{"formula": "La₄FeSb₂Se₁₀", "sg": "Pbcm", "xc": "PBE+D3", "remark": "D3 may have made this false", "a-axis length [Å]": 15.573, "lattice parameter b [Å]": 7.868, "cell length c [Å]": 13.693, "measured": "a = 15.596, b = 7.869, c = 13.96 Å (293 K, diffraction, on the paper's own axes)"}